[r2SCAN] NiPt₅Fe₂ (space group #139), -3.6% (001) biaxial strain: mean atomic volume = 13.7 Å³ per atom
[PBEsol] EuAuGe (space group #187): magnetic moment = 2.28 μB per atom
[r2SCAN] AlB2-type scandium diboride (space group #191) (remark: doubtful: two programs disagree under PBEsol): phonon-limited resistivity along the c axis at 300 K = 9.269 μΩ·cm [experiment: resistivity 55 μΩ cm]
[r²SCAN+D3(BJ)] SrO2 (space group Cmcm), +2.25% uniaxial strain along [001]: calculated Eg = 3.05 eV
[r2SCAN] ordered In₀.₂Al₀.₄Ga₀.₄P₀.₂As₀.₈ (space group #8): mean atomic volume = 23.3 Å³ per atom
[r2SCAN] AlYZn₄ (space group #191): ρph(300 K) in the ab plane = 14.41 μΩ·cm, phonon-limited resistivity along the c axis at 300 K = 15.06 μΩ·cm, electron-phonon coupling strength λ = 0.340, electronic mean free path ℓ at 300 K = 11.05 nm
[r²SCAN+rVV10] ordered Mg₀.₄Hg₀.₄Zn₀.₂S (space group #160), -1.5% (11-20) biaxial strain: total energy per atom referenced to zero strain = 2.996 meV per atom, mean in-plane stress σ∥ (positive = tensile) = -1.369 GPa
[r2SCAN] TiPdAl (space group #194), -1% (0001) biaxial strain: mean atomic volume = 15.1 Å³ per atom
[LDA] CaMg₆Sc (space group #187), at the lattice parameters of CaMg₆Y: DOS within ~0.2 eV of EF = 0.751 states/eV per atom
[PBEsol] Ag₃Pt₅ (space group #38): a-axis lattice constant = 4.644 Å, unit-cell parameter b = 5.513 Å, cell length c = 9.727 Å, mass density = 17.32 g/cc, mean NN distance = 2.727 Å, mean separation ⟨d⟩ between silver and its 12 closest neighbors = 2.809 Å
[LDA] diindium pentatelluride (space group #12), under uniaxial strain of +1.5% in the [010] direction: total energy per atom referenced to zero strain = 1.076 meV per atom, uniaxial normal stress (compression negative) = 0.713 GPa
[LDA] CsRbNaAlH₆ (space group #216), +0.5% (001) biaxial strain: mean atomic volume = 13.9 Å³ per atom
[r2SCAN] YSn (space group Cmcm): DOS within ~0.2 eV of EF = 0.502 states/eV per atom, avg. Fermi velocity vF = 5.051 10⁵ m/s
[HSE06+D3(BJ)] TeSe2 (space group C2/m) (remark: doubtful: it relaxed to a cell whose proportions differ from the given one's by over 8%): calculated Eg = 0.52 eV
[r2SCAN] ordered In₀.₂₅Ga₀.₇₅P₀.₂₅Sb₀.₅As₀.₂₅ (space group #25), under uniaxial strain of -1% in the [001] direction: lowest optical phonon frequency at Γ (imaginary shown as negative) = 56.90 cm-1
[MACE-MPA-0+D3(BJ) (machine-learned potential)] Cs₂P₂SO₅ (space group #44) (remark: doubtful: the cell and its end members may not have kept one structure): excess enthalpy over a mechanical mixture of Immm CsPS₃ and Immm CsPO₃ = 45.37 meV per atom
[r2SCAN] Ru₄Al₃Sn (space group #229): calculated Eg = 0.00 eV
[HSE06] ScSbTi₄O₁₁ (space group #8): calculated Eg = 2.92 eV
[PBEsol] Sr2AuO2Br (space group R-3m): calculated Eg = 2.51 eV
[LDA] NaAlVO₄ (space group #82): mean atomic volume = 14.1 Å³ per atom
[r2SCAN] InGaAlN₃ (space group #156): electron effective mass = 0.16 m0
[HSE06] MgVPd₂ (space group #123): DOS within ~0.2 eV of EF = 0.469 states/eV per atom
[PBEsol] AgAl₃ (space group #15), at the lattice parameters of CuAl₃: ρ(300 K) = 5.9 μΩ·cm
[GW (G0W0 from r²SCAN)] Na₂AgSb (space group #63): calculated smallest valence-to-conduction band gap at the same k-point = 1.135 eV
[MS2] PtAu (space group #59): mean atomic volume = 15.8 Å³ per atom
[r2SCAN] In₂Al₄P₃As₃ (space group #156), +1% (0001) biaxial strain: mean atomic volume = 23.8 Å³ per atom
[HSE06+D3(BJ)] HfSnS₄ (space group #164): calculated smallest valence-to-conduction band gap at the same k-point = 2.556 eV
[r2SCAN] HfV₄W (space group #216) (remark: without LO-TO splitting): maximum zone-center phonon frequency (no LO-TO splitting) = 348 cm-1
[MACE-MPA-0+D3(BJ) (machine-learned potential)] ordered MoS₀.₅SeTe₀.₅ (space group #160), -2.4% (0001) biaxial strain: mean atomic volume = 19.7 Å³ per atom
[r2SCAN] monoclinic hafnium(IV) oxide: average high-frequency dielectric constant = 4.541, long-wavelength index of refraction (isotropic average) = 2.131 [experiment: HfO2 (monoclinic, P21/c): refractive index 2.01 (film, at 550 nm, spectroscopic ellipsometry); HfO2 (phase not stated): electronic permittivity 4 (from refractive index squared)]
[r2SCAN] CaO (space group P63/mmc), -0.75% biaxial strain in the (0001) plane: mean atomic volume = 13.6 Å³ per atom [experiment: unstrained CaO (Fm-3m): volume 13.92 Å³/atom (298 K, diffraction)]
[r2SCAN] Ag2Al2STeSe2 (space group C2), +0.5% biaxial strain in the (001) plane: total energy per atom referenced to zero strain = 0.284 meV per atom, mean in-plane stress σ∥ (positive = tensile) = 0.356 GPa